Simulation summary

BaTiN2 [Cmce] by r2SCAN → volumetric mass density 4.97 g/cm^3, energy above the convex hull of competing phases 21 meV atom⁻¹, cohesive energy 5.58 eV atom⁻¹
Ir2Si(2 1 1) [P4/nmm] by r2SCAN → workfunction 5.0 eV
CaSc3O5 [Cmcm] by r2SCAN → shear modulus 90 GPa, Young modulus 228 GPa
ordered Cd0.25Zn0.75O [P21] by r2SCAN+rVV10 → calculated E_gap 0.8 eV [measured: Cd0.25Zn0.75O (alloy, P63mc): band gap = 2.46 eV (film, near-band-edge luminescence)]
Ti3CrC4 [P63/mmc] by r2SCAN → largest local moment 0.73 μ_B, magnetic polarization J 0.00 T, magnitude of the spin polarization at the Fermi level 0.00 %, E(lowest non-FM order) − E(FM) -21 meV per magnetic atom
NiSnF6 [R-3] by r2SCAN → shear modulus 32 GPa, Young modulus 71 GPa
MgRuN2 [I-42d] by HSE06 → volume per atom 12 Å³ per atom
Lu2CdSe4 [Imma], (110) surface by r2SCAN+rVV10 → specific surface energy 0.5 J m-2
Cs3HfMo2(SO4)6 [P3] by r2SCAN+U (remark: the magnetic order is undecided) → total magnetic moment per atom 0.1 μB per atom
ordered Sn1.5Ge0.5O3 [R3] by r2SCAN → enthalpy of formation -1.6 eV atom⁻¹
Ba2Sr3Rh9P7 [P-6] by r2SCAN → volume per atom 20 Å³ per atom
Ba15Sr8EuAs16 [P1] by r2SCANh → enthalpy of formation -1.3 eV atom⁻¹
stannite Cu2CdSiTe4 by HSEsol → volume per atom 27 Å³ per atom
Pb11In6SnTe12I6 [Cm] by r2SCAN+rVV10 → enthalpy of formation -0.4 eV atom⁻¹
UMo26 [Im-3m] by r2SCAN → total magnetic moment per atom 0.0 μB per atom
Sc6Pd6CuAl16 [Immm] by r2SCAN → enthalpy of formation -0.7 eV atom⁻¹
calcium metasilicate [C2/c] by HSE06 → calculated E_gap 6.6 eV
RhIn2Ga(1 1 1) [P42/mnm] by r2SCAN+rVV10 → specific surface energy 1.1 J m-2
Ti3O(11-24) [P-31c] by r2SCAN+rVV10 → specific surface energy 2.5 J m-2
ThSi2 [P6/mmm], (11-20) surface by r2SCAN+rVV10 → specific surface energy 1.2 J m-2
ordered Hg0.125Cd0.875Te [F-43m] by r2SCAN+rVV10 → compression modulus 43 GPa
GaAl6Sb7 [I-4m2] by r2SCAN+rVV10 → volumetric mass density 4.42 g/cm^3, energy above the convex hull of competing phases 1 meV atom⁻¹, cohesive energy 3.45 eV atom⁻¹
ordered Cd0.25Zn1.75As2O7 [P1] by PBEsol → compression modulus 105 GPa
Hf9Co6Sb10 [P-4] by r2SCAN+rVV10 → compression modulus 117 GPa